Calculated properties

Q: What does DFT-PBE give for ZrTi3O8 (Cm) (-3% biaxial strain in the (100) plane)?
A: The largest O–ligand distance in the first coordination shell is 2.172 Å and the strain along the (100) plane normal is 3.084 %.

Task: estimate the DFT-PBEsol result for ZrWMo2N4 (P2/m).
Answer: mean atomic volume 10 A^3/atom

Q: What does DFT-PBE give for lithium thallium tin arsenide (LiTlSnAs2) (P-4m2, #115) (at the lattice parameters of LiTlSnP2)?
A: The average nearest-neighbor distance ⟨dNN⟩ is 2.743 Å and the ⟨dNN⟩ (As site, 4-fold coordination) is 2.667 Å.

Q: What does RPBE+D3 give for hcp Mg (P63/mmc)?
A: The mean atomic volume is 23 A^3/atom.
In experiments on it, the volume is 23.24 Å³/atom (diffraction).

Q: What does DFT-PBEsol give for Zn3PBi (Pmm2, #25)?
A: The enthalpy of formation is 0.1 eV/atom.

Q: What does SevenNet-0 (machine-learned potential) give for Cr2WMoN4 (Pmm2) (-1.5% biaxial strain in the (001) plane)?
A: The E_strain is 8.680 meV per atom and the average in-plane stress (tensile positive) is -9.693 GPa.

Task: estimate the revPBE result for rhombohedral KNbO3 (R3m, #160).
Answer: mean atomic volume 14 A^3/atom
As measured, KNbO3 (P4mm) has a volume of 12.98 Å³/atom (diffraction).

Q: What does PBE+rVV10L give for Sc4Se3Te3 (P2/m, #10) (remark: doubtful: it includes the strain energy of another functional's geometry)?
A: The enthalpy of formation is -1.4 eV/atom.

Q: What does HSE06@PBE give for BiSbAs2O8 (Pm) (+3% uniaxial strain along [001])?
A: The calculated bandgap is 4.3 eV.

Task: estimate the DFT-HSE06 result for cadmium mercury telluride (CdHgTe2) (P3m1, #156) (under biaxial strain of +0.5% in the (0001) plane).
Answer: calculated smallest valence-to-conduction band gap at the same k-point 0.342 eV

Task: estimate the DFT (LDA) result for scandium gallium aluminum nitride (ScGa2AlN4) (P3m1, #156) (under biaxial strain of +1.2% in the (0001) plane).
Answer: effective mass of electrons 0.23 m_e

Task: estimate the rev-vdW-DF2 result for Ga3Al3N4Sb2 (P3m1).
Answer: mass density 5.190 g/cm³, average nearest-neighbor distance ⟨dNN⟩ 2.155 Å, lattice parameter along the a axis 3.136 Å, cell length c 22.15 Å and average Ga-site bond length (first coordination sphere) 2.628 Å